Calculated properties

HSE06@PBE predicts that Pb2Cd3Se4Te in Cm, No. 8 has a theoretical smallest direct gap of 1.683 eV. LAK gives Sn3S4Se2 in P3m1 (+3.6% biaxial strain in the (0001) plane) a theoretical smallest direct gap of 1.180 eV. HSE06@PBE gives Zn5MgO6 in P31m, No. 157 a theoretical smallest direct gap of 2.857 eV. HSE06 hybrid DFT predicts that rutile NiF2 has a theoretical smallest direct gap of 5.976 eV and a largest spin moment on one atom of 1.780 μB. Experimentally, NiF2 (P42/mnm) has a band gap of 9.0 eV and an ordered moment of 1.96 μB (rutile with small orthorhombic distortion below TN, single crystal, for Ni, 10 K, high-energy nonresonant magnetic x-ray diffraction). r2SCAN meta-GGA predicts that H2HgSnO4 in Pmc21 (-1% biaxial strain in the (001) plane) has a theoretical smallest direct gap of 0.683 eV. DFT (PBE) gives alpha-quartz SiO2 in P3121, No. 152 (+2% uniaxial deformation along [0001], cell otherwise fixed) a theoretical smallest direct gap of 6.081 eV. Experimentally, unstrained SiO2 (P42/mnm) has an optical gap of 8.75 eV (single crystal, 290 K, optical absorption threshold). DFT (PBEsol) gives Ag6GeCrS8 in Pm, No. 6 ((010) biaxial strain, ε = -2%) a theoretical smallest direct gap of 0.564 eV. HSE06 hybrid DFT gives cubic CdS in F-43m, No. 216 a theoretical smallest direct gap of 1.752 eV. Experiment gives CdS (F-43m) a band gap of 2.42 eV (sphalerite, 298 K). r²SCAN+rVV10 gives In3P2As in P3m1, No. 156 (P3m1 atomic arrangement with 17% mixed pairs) a theoretical smallest direct gap of 0.771 eV. revPBE predicts that 2H-ScCuO2 in P63/mmc, No. 194 has a theoretical smallest direct gap of 2.346 eV. When ScCuO2 (3-layer polytype, R-3m) is measured, the optical gap is 3.88 eV (powder, UV-vis absorption spectra). DFT-LDA predicts that Al2GaBN4 in P3m1, No. 156 has a theoretical smallest direct gap of 3.461 eV. DFT (PBE) gives HgZnS2 in P2 a theoretical smallest direct gap of 0.661 eV. r2SCAN meta-GGA gives CuScS2 in P3m1, No. 156 (-2.4% uniaxial deformation along [0001], cell otherwise fixed) a theoretical smallest direct gap of 1.856 eV. Experiment gives unstrained CuScS2 (P3m1) a smallest direct gap of 2.3 eV (optical absorption). B3PW91 predicts that GaInP2 in P3m1, No. 156 has a theoretical smallest direct gap of 1.584 eV. Experimentally, GaInP2 (alloy, F-43m) has a band gap of 1.9 eV (295 K). HSE06@PBE gives Rb2O6IBr in R3m, No. 160 a theoretical smallest direct gap of 4.632 eV. GW (G0W0 from PBE) gives Zn2SSe in P3m1, No. 156 a theoretical smallest direct gap of 2.459 eV.